With HSE03, we obtain for Ni<sub>3</sub>Au<sub>6</sub>Sn<sub>2</sub>Bi [P3m1] a DOS within ~0.4 eV of E<sub>F</sub> of 0.391 states/eV per atom.

With DFT-r2SCAN, we obtain for GeSiC [Ima2] (at 4.5 GPa) an a-axis length of 2.563 Å, a lattice constant b of 5.209 Å, a unit cell dimension c of 11.79 Å, a crystallographic density D<sub>x</sub> of 4.755 g/cm3, a mean distance to the closest neighbouring atom of 1.850 Å and a minimum distance from Ge to its nearest neighbors of 2.120 Å.

Calculations on Zr<sub>3</sub>TiN [Pm-3m] with DFT-PBEsol yield a mean atomic volume of 17.6 Å3/atom.

Calculations on Mn<sub>2</sub>Au<sub>5</sub>Si [Pbam] with optB86b-vdW yield a magnetic moment per atom of 1.05 μ_B/atom.

With DFT-r2SCAN, we obtain for CsRbBa<sub>2</sub>P<sub>2</sub> [P-4m2] a formation energy per atom of -0.76 eV/atom.

Calculations on AgAu<sub>5</sub>In<sub>4</sub>Sb<sub>4</sub> [P-1] (+1% biaxial strain in the (100) plane) with DFT-PBEsol yield a mean atomic volume of 23.6 Å3/atom.

Calculations on C<sub>8</sub>H<sub>10</sub>N<sub>14</sub>O<sub>4</sub> [P-1] (-2% biaxial strain in the (001) plane) with HSE06+D3 yield a mean atomic volume of 9.7 Å3/atom. Experiment gives unstrained C8H10N14O4 (P-1) a volume of 9.96 Å³/atom (150 K, diffraction).

With OFR2, we obtain for Pd<sub>5</sub>Zn<sub>3</sub> [Cmmm] (+3% biaxial strain in the (010) plane, other dimensions held) a DOS within ~0.2 eV of E<sub>F</sub> of 0.380 states/eV per atom.